First-principles data

As1 Se5 Y6(010) surface (space group C2/m, no. 12), 12.1 Å thick layer by r²SCAN -> mean nearest-neighbour distance 2.822 Å, distance between the top and bottom atomic planes of the slab 10.43 Å, minimum nearest-neighbour distance 2.749 Å
Ti6Bi2As (space group P31m), neutral Bi vacancy, 27-atom cell by PBEsol -> electronic DOS in a window of about ±0.4 eV centered on the Fermi energy 1.002 states/eV per atom
Al6 Pt1 Sr1 (space group P4/mmm, no. 123), point defect Cu_Pt, 1 out of 4 by PBEsol -> substitution energy E_sub 2.26 eV
Pb4 S2 Se1 Te1 (space group R3̄m, no. 166), point defect Bi_Pb (next to 3 S and 3 Se), 1 out of 16 by HSE06 (remark: doubtful: it includes the strain energy of another functional's geometry) -> substitution energy E_sub 1.24 eV
Ce1 Cu2 Si2(100) surface (space group I4/mmm, no. 139), 6.0 Å thick layer by MS-PBEl (remark: doubtful: it includes the strain energy of another functional's geometry) -> E_surf 1.67 J/m^2
cation-ordered orthorhombic ZnTiN₂(010) surface, 9.7 Å thick layer by PBEsol -> E_surf 1.73 J/m^2
Al3 Pd1 (space group Pnma, no. 62) by HSE06 -> electronic DOS in a window of about ±0.4 eV centered on the Fermi energy 0.215 states/eV per atom
As1 Se2 (space group C2/m, no. 12), nanosheet, 1L by GLLB-SC -> calculated E_gap 1.64 eV
Mn2CoAl (space group F-43m), V substituting for Mn (next to 4 Co and 4 Mn), 1 in 16 by r²SCAN (remark: doubtful) -> substitution energy E_sub -0.30 eV
Al4NAs3 (space group C2), neutral As vacancy (site 2 of 2), 48-atom cell by HSE12s -> electronic DOS in a window of about ±0.4 eV centered on the Fermi energy 0.130 states/eV per atom
cubic HfV₂O₇ (space group Pa3̄, no. 205), point defect Lu_Hf, 1 out of 4 by PBEsol -> substitution energy E_sub 2.63 eV
Hf8C4N3 (space group C2/m), Ti substituting for Hf (next to 4 C and 1 N), 1 in 16 by r²SCAN -> cell parameter a 9.145 Å, b lattice parameter 9.131 Å, c 6.464 Å, average distance from the impurity site to the 5 nearest atoms 2.234 Å, volume change per atom -1.046 %
Fe1 Ni4 Zn3 (space group P4/mmm, no. 123), point defect Ag_Ni (next to 4 Fe, 4 Ni and 4 Zn), doped with 25% silver by HSE06 (remark: doubtful: it relaxed to a cell whose proportions differ from the given one's by over 8%) -> electronic DOS in a window of about ±0.4 eV centered on the Fermi energy 0.256 states/eV per atom, degree of spin polarisation around EF -15.11 %, total spin moment ms of the cell 4.057 Bohr magnetons, largest atomic spin magnetic moment 3.400 Bohr magnetons
Al1 B1 Cu2 S4 (space group I4̄, no. 82), point defect Sn_Al, 1 out of 4 by r²SCAN+D3(BJ)-ATM -> substitution energy E_sub 3.44 eV
Ag2 In5 Sr1 (space group Immm, no. 71) by PET-MAD-S 1.6 (machine-learned potential) -> bulk modulus B 57 GPa
Ni5 Pd4(110) surface (space group I4/mmm, no. 139), 11.0 Å thick layer by r²SCAN -> work function Φ 4.82 eV
CaZnAsH (space group R-3m), (11-20) surface, 6.1 Å film by HSE06 -> distance between the top and bottom atomic planes of the slab 4.463 Å, minimum nearest-neighbour distance 1.667 Å
Os1 Ru1 Te4(110) surface (space group P2/m, no. 10), 9.6 Å thick layer by HSE06 -> CBM depth below vacuum 4.03 eV
Ir5 Pd1 (space group P4/mmm, no. 123) by r²SCAN -> electronic DOS in a window of about ±0.4 eV centered on the Fermi energy 1.038 states/eV per atom
MgPt2Zn2Ga2 (space group R-3m), (11-20) surface, 6.5 Å film by PBEsol -> work function Φ 4.45 eV
Ca1 H1 Sb1 Zn1(112̄0) surface (space group R3m, no. 160), 6.4 Å thick layer by BLYP+D3(BJ) -> VBM depth below vacuum 3.84 eV
Li1 O1(001) surface (space group Pnma, no. 62), 15.4 Å thick layer by HISS -> VBM depth below vacuum 5.70 eV
Pt1 Sc1 Zn1 (space group Cmcm, no. 63), neutral point defect Ptᵢ, supercell size: 36 atoms by r²SCAN -> electronic DOS in a window of about ±0.4 eV centered on the Fermi energy 0.443 states/eV per atom
Sb2S2Se (space group R3m) by r²SCANh -> calculated largest gap near EF 0.779 eV, calculated energy separation between the highest filled and lowest empty states 0.779 eV; vs lab value: Sb2S2Se (alloy, Pnma): band gap 1.42 eV (film, optical transmission)